- Sr2Ag3In in Cm, at 1 GPa: r2SCAN (remark: without LO-TO splitting) highest optical phonon frequency at Γ 146 cm⁻¹
- Ta2PtPd in Cmmm, +0.5% biaxial strain in the (001) plane: HSEsol atomic volume 15.8 Å^3/atom
- In3Ga2N4As in R3m: HISS mean density of states in a window of roughly ±0.2 eV centred on E_F 0.048 states/eV per atom
- trigonal CaAu₂AgZn₂ in No. 164: r2SCAN E_f -0.45 eV/atom
- cubic CaYRh₄ in No. 216: LDA atomic volume 16.8 Å^3/atom
- tetragonal BaPtZn₃ in No. 107: r2SCAN-L E_f -0.48 eV/atom
- tetragonal Mg₂LiInS₄ in No. 121: PBEsol calculated bandgap energy 2.65 eV
- TaNb3Mo2C3 in P3m1: rVV10 (remark: doubtful: it includes the strain energy of another functional's geometry) E_f -0.38 eV/atom
- monoclinic Fr₂K₃I₂Br₃ in No. 12: HSE06 (remark: without LO-TO splitting) highest optical phonon frequency at Γ 143 cm⁻¹
- monoclinic In₅Si in No. 10: PBEsol mean density of states in a window of roughly ±0.4 eV centred on E_F 0.476 states/eV per atom, frequency of the highest optical mode at Γ in the computed cell 212.9 cm⁻¹
- triclinic KAgCdSeS in No. 2: r2SCAN+D3(BJ) (remark: doubtful: it includes the strain energy of another functional's geometry) E_f -0.80 eV/atom
- orthorhombic Ba₂In₂O₅ in No. 46, +2.4% uniaxial strain along [100]: r2SCAN+D4 mean high-frequency relative permittivity 4.170, long-wavelength index of refraction (isotropic average) 2.042
- rhombohedral Bi₂In₂S in No. 166: vdW-DF2 mean density of states in a window of roughly ±0.2 eV centred on E_F 0.577 states/eV per atom
- tetragonal BaHgGa₂Al in No. 119: LDA atomic volume 22.3 Å^3/atom
- monoclinic ZnV₂O₆ in No. 5, +1.8% shear strain between [010] and [001]: PBEsol ε_s 12.3; vs observed: unstrained ZnV2O6 (C2/m): static permittivity 14.6 (polycrystal, microwave dielectric measurement)
- cubic Hf₂RuAu in No. 225: r2SCAN atomic volume 18.2 Å^3/atom